Boltzmann equation in r²SCAN+U, with W's mass set to 98 gives scandium tungsten oxide (ScWO4) (space group Cmmm, no. 65) (temperature: 300, mass of: W, mass: 98.0) a mean width of the phonons, as a share of their frequency, at 300 K by the Boltzmann equation in r2SCAN+U, with one element's mass changed of 1.70 %, a share of the lattice thermal conductivity that is tunnelling between modes at 300 K by the Boltzmann equation in r2SCAN+U, with one element's mass changed of 2.00 %, a share of the heat-carrying phonons' scattering that is by four-phonon collisions at 300 K by the Boltzmann equation in r2SCAN+U, with one element's mass changed of 5.0 % and a free path beyond which half of the heat is carried at 300 K by the Boltzmann equation in r2SCAN+U, with one element's mass changed of 33.6 nm.
DFT-r2SCAN predicts that the (10-2) surface of SrGaTaO5 (space group C2/c) has an ionization potential of 6.86 eV.
DFT-r2SCAN predicts that CuGeF6 (space group P-1, no. 2) has a shear modulus of 29 GPa and a Young's modulus of 69 GPa.
G0W0@r²SCAN predicts that yttrium aluminum oxide (Y3AlO) (space group Pm-3m, no. 221) has a lifetime of electrons at 2 eV by G0W0 of 2.65 fs, an inelastic mean free path of electrons at 2 eV by G0W0 of 1.0 nm, an inelastic mean free path of electrons at 5 eV by G0W0 of 0.4 nm, a lifetime of holes at 2 eV by G0W0 of 5.7 fs and an inelastic mean free path of holes at 2 eV by G0W0 of 2.0 nm.
DFT-HSE06 gives gallium aluminum oxide (Ga4Al2O9) (space group P-3c1, no. 165) a calculated band gap of 5.59 eV.
an independent-particle absorption spectrum (r²SCAN+rVV10, shifted to HSE06's gap) gives InSiS3 (space group P1, no. 1) a calculated height of the onset of absorption above the band gap of 0.07 eV, a birefringence at 589 nm of 0.073 and a refractive index at 589 nm of 2.54.
r²SCANh predicts that lithium nickel oxide (Li3Ni5O10) (space group P1, no. 1) has a volume of 9.1 Å³ per atom.
DFT-r2SCAN gives Y5N4 (space group P-3m1) a shear modulus of 65 GPa and a Young's modulus of 166 GPa.
When GeI2 (P-3m1) is measured, the formation enthalpy is -77.83 kJ/mol (powder, 298 K, solution calorimetry). HSE06+D3 gives CdI2-type GeI2 (space group P-3m1) an energy of formation of -0.32 eV per atom.
DFT-r2SCAN predicts that Ba2Rh2Sn (space group Immm) has a bulk modulus of 46 GPa.
DFT-r2SCAN predicts that rubidium copper oxide (RbCu3O2) (space group P-3m1, no. 164) has an electronic permittivity of 4.55, a lowest optical vibration at Γ of 43 cm⁻¹, a highest vibration at Γ, with the longitudinal shift of 644 cm⁻¹, a lowest polar vibration of 43 cm⁻¹ and a static birefringence of 1.229.
HSEsol gives Al2SbP (space group P-4m2) a calculated least direct gap of 1.17 eV, a calculated band gap with spin-orbit coupling of 0.97 eV, a density of 3.55 g/cm³ and an energy above competing phases of 73 meV/atom.
r²SCAN+rVV10 predicts that AgGaTe2 (space group I-42d) has a hydrostatic piezoelectric coefficient of 0.0 pC/N, a largest piezoelectric shear coefficient of 3.41 pC/N and a largest coupling of a shear thickness vibration of 0.3 %.
r²SCAN, harmonic gives CaNiSi3 (space group I4mm) a lowest optical phonon at Γ (negative if imaginary) by r2SCAN of 154 cm⁻¹, a highest phonon at Γ without the LO shift by r2SCAN of 380 cm⁻¹, a lowest phonon among the waves that double the cell (negative if imaginary) by r2SCAN of 114 cm⁻¹, a most imaginary phonon (negative, or 0 if there is none) by r2SCAN of 0 cm⁻¹, a top of the phonon spectrum by r2SCAN of 383 cm⁻¹ and a mean phonon frequency by r2SCAN of 241 cm⁻¹.
r²SCAN+rVV10 gives Mg2Cd2Te3Se (space group C2, no. 5) a density of 4.75 g/cm³, an energy above competing phases of 42 meV/atom and a cohesive energy of 2.91 eV/atom.
DFT-r2SCAN predicts that the (1 7 0) surface plane of titanium tungsten boride (TiWB3) (space group Cmcm, no. 63) has a work function of 4.63 eV.
DFT-r2SCAN predicts that the (1 0 1) surface plane of scandium ruthenium carbide (Sc3RuC4) (space group Immm, no. 71) has a work function of 2.82 eV.
r²SCAN+U predicts that scandium titanium oxide (Sc2TiO5) (space group Cmc21, no. 36) has a net moment of 0.00 μB per atom.
DFT-HSE06 gives ScGe3Te6 (space group P-1) a calculated least direct gap of 0.90 eV.
DFT-HSE06 predicts that gadolinium copper oxide (Gd3CuO6) (space group P-1, no. 2) (temperature: 300) (remark: without scattering by spins) has a lattice thermal conductivity in its best direction at 300 K by the Boltzmann equation in HSE06 of 3.84 W/(m K), a mean lattice thermal conductivity with one isotope of each element at 300 K by the Boltzmann equation in HSE06 of 3.54 W/(m K), a lattice thermal conductivity along a at 300 K by the Boltzmann equation in HSE06 of 3.77 W/(m K), a lattice thermal conductivity along b at 300 K by the Boltzmann equation in HSE06 of 3.80 W/(m K) and a lattice thermal conductivity along c at 300 K by the Boltzmann equation in HSE06 of 2.98 W/(m K).
r²SCAN+U gives magnesium nickel oxide (MgNi4O8) (space group R-3m, no. 166) (temperature: 300) (remark: without scattering by spins) a lattice thermal conductivity in its best direction at 300 K by the Boltzmann equation in r2SCAN+U of 39.49 W/(m K), a mean lattice thermal conductivity with one isotope of each element at 300 K by the Boltzmann equation in r2SCAN+U of 32.59 W/(m K), a lattice thermal conductivity along a at 300 K by the Boltzmann equation in r2SCAN+U of 39.49 W/(m K), a lattice thermal conductivity along b at 300 K by the Boltzmann equation in r2SCAN+U of 39.49 W/(m K) and a lattice thermal conductivity along c at 300 K by the Boltzmann equation in r2SCAN+U of 15.13 W/(m K).
In the lab, ZnO (P63mc) shows a thermal conductivity of 60 W/(m K) (wurtzite, in the basal plane) and a thermal conductivity of 54 W/(m K) (single crystal, along c, 300 K). DFT-r2SCAN gives B4 ZnO a lattice thermal conductivity along a at 300 K by the Boltzmann equation in r2SCAN of 46.45 W/(m K), a lattice thermal conductivity along b at 300 K by the Boltzmann equation in r2SCAN of 46.45 W/(m K), a lattice thermal conductivity along c at 300 K by the Boltzmann equation in r2SCAN of 52.90 W/(m K), a free path beyond which half of the heat is carried at 300 K by the Boltzmann equation in r2SCAN of 120.0 nm, a mean lattice thermal conductivity with one isotope of each element at 300 K by the Boltzmann equation in r2SCAN of 53.85 W/(m K) and a share of the heat-carrying phonons' scattering that is by four-phonon collisions at 300 K by the Boltzmann equation in r2SCAN of 14.5 %.
r²SCAN, with independent particles gives hcp Co (space group P63/mmc, no. 194) a film's extinction coefficient k at 365 nm of 3.43 and a film's refractive index n at 365 nm of 1.72.
DFT-r2SCAN gives KSnAs (space group P63mc) a net moment of 0.00 μB per atom.